LiNbO3 (R3c): theory against experiment

### Lattice constant c
| source | value | notes |
|---|---|---|
| DFT-LDA | 13.69 Å | calculated |
| lab | 13.863 Å | trigonal, 298 K |
| lab | 13.86 Å | hexagonal, single crystal |
| lab | 13.867 Å | 298 K |
| lab | 13.863 Å | 297 K |

### Volume
| source | value | notes |
|---|---|---|
| PET-OMat-S (machine-learned potential) | 11.05 Å³/atom | calculated |
| vdW-DF-cx | 10.7 Å³/atom | calculated |
| DFT-LDA | 10.15 Å³/atom | calculated |
| lab | 10.62 Å³/atom | 293 K, diffraction |
| lab | 10.62 Å³/atom | diffraction |